Compound	Space group	Case	lab value	Functional	Remark	Result
hafnium diselenide	No. 164	start: r²SCAN	smallest direct gap = 2.02 eV (1T, reflectivity)	G₀W₀@r²SCAN	-	least direct gap by G0W0 from r2SCAN 2.33 eV; excess of the least direct gap over the band gap by G0W0 from r2SCAN 1.18 eV
Bi2ZnO5	No. 61	-	-	GLLB-SC	-	theoretical excess of the least direct gap over the band gap in GLLB-SC 0.00 eV
LaSiO	P4/nmm	(101) surface	-	r²SCAN	-	surface energy 0.00 J/m2
BaHfN2	No. 129	vacancy on the N sublattice (V_N)	-	the study of a defect (r²SCAN, against HSE06's band edges)	-	defect's formation energy in mid-gap, under the growth that favours it 0.15 eV
ZnInAsTe	No. 160	element: Te	-	r²SCAN, initial state alone	-	mean initial-state estimate of the Te 3d5/2 binding energy 571.48 eV; range of the initial-state estimates of Te 3d5/2 over the sites 0.00 eV
Ba8Sr8Ti15SnO48(100) surface	No. 44	-	-	r²SCAN	perhaps lowered by a distortion	surface energy 1.48 J/m2
ordered Ga0.25Al0.75N	No. 6	-	Ga0.25Al0.75N (alloy, wurtzite, P63mc): band gap = 5.25 eV (film, 300 K, deep-UV photoluminescence)	HSE06+D3	-	theoretical least direct gap 5.15 eV; theoretical band gap with spin-orbit coupling 5.15 eV; density 4.13 g/cm³; energy above competing phases 5 meV/atom
TlNb12Te16	Cm	-	-	r²SCAN+rVV10	-	volume 25.2 Å³/atom
hexagonal close-packed technetium(20-21) surface	-	-	Tc (P63/mmc): work function = 4.88 eV (polycrystal)	r²SCAN	-	work function 4.66 eV
Cu2GeTeS2	No. 9	neutral vacancy on the Cu sublattice (V_Cu)	-	r²SCAN	-	change of the net moment by a vacancy 0.00 μB
BiSnSe2Br	C2/m	-	-	the study of doping limits (r²SCAN+rVV10, against HSE06's band edges)	-	p-type doping limit above the valence-band top 0.03 eV
sodium tripolyphosphate	No. 15	-	-	DD-r²SCANH	-	theoretical band gap 9.60 eV